Computed values

DFT-HSE06 predicts that Nb3CsO8 (P21/m, no. 11) has a volume of 16.5 Å³ per atom.
DFT-r2SCAN predicts that MoHfN3 (Cmcm, no. 63) has a formation energy from the elements of -1.03 eV atom⁻¹.
DFT-r2SCAN gives Ir2La2O7(100) surface (Cmc21, no. 36) a work function φ of 4.11 eV.
r²SCAN+rVV10 predicts that Ir2SrP2 (P3221, no. 154) has a volume of 18.4 Å³ per atom.
DFT-r2SCAN predicts that Nb2B3(131) surface (Cmcm, no. 63) has a surface energy per unit area of 2.56 J/m2.
DFT-r2SCAN predicts that ThSc9N10 (Cmmm, no. 65) has a formation energy from the elements of -2.06 eV atom⁻¹.
DFT-r2SCAN gives ZrAlLaSrO6 (R3, no. 146) a volumetric mass density of 5.93 g cm⁻³, an energy relative to the most stable decomposition products of 44 meV atom⁻¹ and an energy of cohesion of 6.77 eV atom⁻¹.
DFT-r2SCAN gives YThHfN3 (P3m1) a formation energy from the elements of -1.85 eV atom⁻¹.
r²SCAN+rVV10 gives VMgS2 (R-3m, no. 166) a largest site-resolved magnetic moment of 2.37 μ_B, a magnetization of 0.00 T and a ferromagnetic stabilization energy relative to the lowest competing magnetic order of -117 meV per magnetic atom.
DFT-r2SCAN gives Fe2CaSi2(104) surface (I4/mmm, no. 139) a surface energy per unit area of 1.41 J/m2.
DFT-r2SCAN gives Ta3B2C2 (P63/mmc, no. 194) a volume of 10.2 Å³ per atom.
DFT-r2SCAN gives ScAu2Al (Fm-3m) a formation energy from the elements of -0.73 eV atom⁻¹.
DFT-r2SCAN predicts that Co10Fe2K3As36 (P-3, no. 147) has a B_0 of 119 GPa.
DFT-r2SCAN gives Ag14Sb12O37 (R-3, no. 148) a calculated bandgap energy of 0.00 eV.
DFT-PBEsol predicts that orthorhombic WB has a net magnetic moment μ of 0.00 Bohr magnetons per atom.
DFT-r2SCAN gives Ca4Cu3Ga (Amm2) a net magnetic moment μ of 0.00 Bohr magnetons per atom.
DFT-HSE06 gives Al2Ag3Si3BO12 (Cc, no. 9) a calculated minimum direct energy gap of 4.11 eV, a calculated E_g (with SOC) of 4.05 eV, a volumetric mass density of 3.11 g cm⁻³ and an energy relative to the most stable decomposition products of 48 meV atom⁻¹.
DFT-r2SCAN predicts that Al3Pm(10-11) surface (P63/mmc, no. 194) has a surface energy per unit area of 1.35 J/m2.
DFT-r2SCAN predicts that Cu3Ba (R-3m, no. 166) has a net magnetic moment μ of 0.00 Bohr magnetons per atom.
DFT-r2SCAN gives PdMg6 (Cmcm, no. 63) a net magnetic moment μ of 0.00 Bohr magnetons per atom.
DFT-r2SCAN gives NiCo6Fe (P-6m2, no. 187) a calculated bandgap energy of 0.00 eV.
DFT-r2SCAN predicts that HfInB (C2/m) has a net magnetic moment μ of 0.00 Bohr magnetons per atom.
DFT-r2SCAN predicts that Nb4O11 (P1, no. 1) has a rigidity modulus of 51 GPa and a modulus of elasticity in tension of 125 GPa.
DFT-r2SCAN predicts that Ba2WRe2O12 (P-1) has a volume of 18.2 Å³ per atom.
DFT-r2SCAN predicts that Sr6AlZr2Ge2TaO18 (I4/m) has a volume of 12.2 Å³ per atom.
DFT-r2SCAN gives Ti6Rb2O13 (C2/m, no. 12) a net magnetic moment μ of 0.00 Bohr magnetons per atom.
DFT-r2SCAN gives Ca3SrO4(021) surface (Cmmm, no. 65) a surface energy per unit area of 0.70 J/m2.
DFT-r2SCAN gives Ni20Mo3B6 (Imm2, no. 44) a formation energy from the elements of -0.19 eV atom⁻¹.
derived from HSE06, and from the study of doping limits (r²SCAN, against HSE06's band edges) gives Mg5InGa6Al3Te20 (C2) an energy difference between the n-type and p-type doping limits of 0.78 eV.
DFT-r2SCAN predicts that Zr6C5N (C2/m, no. 12) has a volumetric mass density of 6.66 g cm⁻³, an energy relative to the most stable decomposition products of -2 meV atom⁻¹, an energy of cohesion of 7.61 eV atom⁻¹ and a Fermi-level density of states of 0.15 per eV per atom.
r²SCAN+rVV10 predicts that Co3Se4 (P-3m1) has a volume of 16.4 Å³ per atom. Experiment gives Co3Se4 (C2/m) a volume of 16.40 Å³/atom (diffraction).
r²SCAN+rVV10 gives Nb14C6NTe7Se7 (P321, no. 150) a calculated bandgap energy of 0.00 eV.